At the r2SCAN level, Cd2Hg2ZnS5 in I-4m2 (remark: without LO-TO splitting) shows a highest optical phonon frequency at Γ of 295 1/cm.

According to MACE-MPA-0 (machine-learned potential), Ga₂Ir₂Sc in I4/mmm (remark: without LO-TO splitting) has a highest optical phonon frequency at Γ of 284 1/cm.

At the HSE06 level, TiMoC2 in R3m (remark: without LO-TO splitting) shows a highest optical phonon frequency at Γ of 766 1/cm.

According to r2SCAN, BAs in R-3m (remark: without LO-TO splitting) has a highest optical phonon frequency at Γ of 858 1/cm. When BAs (zinc blende, F-43m) is measured, the highest zone-centre phonon is 698 cm⁻¹ (single crystal, 294 K, Raman spectroscopy).

At the r2SCAN level, SrGeO2 in Pmmn (remark: without LO-TO splitting) shows a highest optical phonon frequency at Γ of 765 1/cm.

According to HSE06, PdTe₅ in P2/m (remark: without LO-TO splitting) has a highest optical phonon frequency at Γ of 189 1/cm.

According to HSE06, GeO₄Zn₂ in Cmmm (in the unit cell of Zn₂SnO₄) (remark: doubtful: two programs disagree under PBEsol; without LO-TO splitting) has a highest optical phonon frequency at Γ of 660 1/cm. Experimentally, unstrained GeO4Zn2 (R-3) has a highest zone-centre phonon of 802 cm⁻¹ (micro-Raman).

According to PET-OMat-S (machine-learned potential), Ru3HgSiGe in I4/mmm (remark: without LO-TO splitting) has a highest optical phonon frequency at Γ of 310 1/cm.

At the PET-MAD-S 1.6 (machine-learned potential) level, CaF₆LiZn in P312 (in the unit cell of LiSrZnF₆) (remark: without LO-TO splitting) shows a highest optical phonon frequency at Γ of 419 1/cm.

According to r2SCAN, O₃SnSr in Cmcm (remark: without LO-TO splitting) has a highest optical phonon frequency at Γ of 680 1/cm.

According to r2SCAN, In4AlPBi4 in I-4m2 (remark: without LO-TO splitting) has a highest optical phonon frequency at Γ of 289 1/cm.

According to r2SCAN, ordered ZnSe₀.₆S₀.₂Te₀.₂ in Cm (+2% (001) biaxial strain, out-of-plane dimension fixed) (remark: without LO-TO splitting) has a highest optical phonon frequency at Γ of 289 1/cm.

At the MACE-MPA-0 (machine-learned potential) level, AlNbPd₂ in P4/mmm (external pressure of 8 GPa) (remark: without LO-TO splitting) shows a highest optical phonon frequency at Γ of 328 1/cm.

According to r2SCAN, GeSY₂ in I4̄2d (in the unit cell of In₂GeS) (remark: without LO-TO splitting) has a highest optical phonon frequency at Γ of 323 1/cm.

According to HSEsol, FeNi₅ in P4/mmm (remark: without LO-TO splitting) has a highest optical phonon frequency at Γ of 298 1/cm.

According to PET-OMat-S (machine-learned potential), ordered Hg₀.₅Zn₀.₅S₀.₅Se₀.₅ in P6₃mc (remark: without LO-TO splitting) has a highest optical phonon frequency at Γ of 304 1/cm.

At the MACE-MPA-0 (machine-learned potential) level, Ag₂CdGeSeTe₃ in Cm (uniaxial strain ∥ [100]: +2%) (remark: without LO-TO splitting) shows a highest optical phonon frequency at Γ of 198 1/cm.

At the optB88-vdW level, Bi2Ir in Fm-3m (remark: without LO-TO splitting) shows a highest optical phonon frequency at Γ of 117 1/cm.

At the r2SCAN level, IO₆ScSn in P312 ((0001) in-plane biaxial strain of +1.2%) (remark: without LO-TO splitting) shows a highest optical phonon frequency at Γ of 641 1/cm.

According to HSE06+D3, ISeY in Pmmn (remark: without LO-TO splitting) has a highest optical phonon frequency at Γ of 202 1/cm.

At the PBEsol level, NiCu2In in P4/mmm (remark: without LO-TO splitting) shows a highest optical phonon frequency at Γ of 232 1/cm.

According to r2SCAN, In₂Rh in Cmc2₁ (uniaxial strain ∥ [001]: +3%) (remark: without LO-TO splitting) has a highest optical phonon frequency at Γ of 221 1/cm.

At the r2SCAN level, Nb₃NiPd₂Ti₆ in Cmmm (+2.25% shear deformation between [100] and [001]) (remark: without LO-TO splitting) shows a highest optical phonon frequency at Γ of 265 1/cm.

At the PBEsol level, ordered Hg₀.₂Zn₀.₈Se₀.₄Te₀.₆ in R3m (uniaxial strain ∥ [112̄0]: +2.4%) (remark: without LO-TO splitting) shows a highest optical phonon frequency at Γ of 215 1/cm.

According to PET-OMAD-S (machine-learned potential), CuGaIrPd in F4̄3m (remark: without LO-TO splitting) has a highest optical phonon frequency at Γ of 211 1/cm.

At the PBEsol level, stannite Cu₂MnS₄Sn in I4̄2m (remark: without LO-TO splitting) shows a highest optical phonon frequency at Γ of 330 1/cm.

At the PBEsol level, CsLaIn2I6 in R3 (+1.6% biaxial strain in the (0001) plane) (remark: without LO-TO splitting) shows a highest optical phonon frequency at Γ of 128 1/cm.

According to PET-OMAD-S (machine-learned potential), ordered InP₀.₄As₀.₄Sb₀.₂ in I4̄m2 (remark: without LO-TO splitting) has a highest optical phonon frequency at Γ of 303 1/cm.

According to PET-OMat-S (machine-learned potential), Al5P3As2 in R3m (remark: without LO-TO splitting) has a highest optical phonon frequency at Γ of 449 1/cm.

At the r2SCAN level, SZr₂ in P6₃/mmc (uniaxial strain ∥ [0001]: +0.75%) (remark: without LO-TO splitting) shows a highest optical phonon frequency at Γ of 313 1/cm.

At the HSE06+D3 level, Cl₄Zr in I4̄2m (external pressure of 2 GPa) (remark: without LO-TO splitting) shows a highest optical phonon frequency at Γ of 416 1/cm.

At the r2SCAN level, ordered Sc₀.₂₅Al₀.₇₅N in Amm2 ((010) in-plane biaxial strain of +2%) (remark: without LO-TO splitting) shows a highest optical phonon frequency at Γ of 725 1/cm.